Calculated properties

Calculations on HfZrO4 [P-4m2] (-1% biaxial strain in the (001) plane) with MACE-MPA-0 (machine-learned potential) yield a V/N of 11.4 Å³ per atom.
With GGA-PBE, we obtain for WGe2SiO8 [Immm] a V/N of 9.9 Å³ per atom.
Calculations on TaNbO5 [Pm] (-1% (001) biaxial strain) with PET-MAD-S 1.6 (machine-learned potential) yield a V/N of 13.6 Å³ per atom.
With MACE-MPA-0 (machine-learned potential), we obtain for CoNiSi4 [R-3m] (+0.75% uniaxial strain parallel to [11-20]) a V/N of 13.2 Å³ per atom.
With GFN1-xTB (tight binding), we obtain for PdNi7Si4 [P-3m1] (at 5 GPa) a V/N of 12.2 Å³ per atom.
With vdW-DF-cx, we obtain for Mg4CdHgAs4 [Pm] a V/N of 22.0 Å³ per atom.
Calculations on Hf2Ti2NbN5 [Cm] with MACE-MPA-0 (machine-learned potential) yield a V/N of 10.8 Å³ per atom.
Calculations on Ta5NbN6 [Cm] (-2% uniaxial strain along [010]) with PET-OMat-S (machine-learned potential) yield a V/N of 11.5 Å³ per atom.
Calculations on CdZnS2 [P-4m2] (at 3 GPa) with PBE+D3 yield a V/N of 21.5 Å³ per atom.
Calculations on Ta2NbTiN4 [P3m1] (-0.5% (0001) biaxial strain) with PET-OMat-S (machine-learned potential) yield a V/N of 10.4 Å³ per atom.
Calculations on CuGaS2 [R-3m] (-1.5% (0001) biaxial strain) with SevenNet-l3i5 (machine-learned potential) yield a V/N of 15.7 Å³ per atom. In the lab, unstrained CuGaS2 (I-42d) shows a volume of 18.72 Å³/atom (diffraction).
Calculations on Sn4S5Se3 [Cm] (-1.5% (100) biaxial strain) with GGA-PBEsol yield a V/N of 24.0 Å³ per atom.
Calculations on Pb2Zn5S6Se [R3m] with DFT-LDA yield a V/N of 22.2 Å³ per atom.
With EAM (force field), we obtain for PtAg [P4/mmm] a V/N of 15.3 Å³ per atom.
With GGA-PBEsol, we obtain for K3TaNb2O9 [Cm] (-2% biaxial strain in the (100) plane) a V/N of 12.5 Å³ per atom.
With GGA-PBE, we obtain for zinc-blende CdTe (-1% (111) biaxial strain) a V/N of 35.8 Å³ per atom. Experimentally, unstrained CdTe (F-43m) has a volume of 34.01 Å³/atom (diffraction).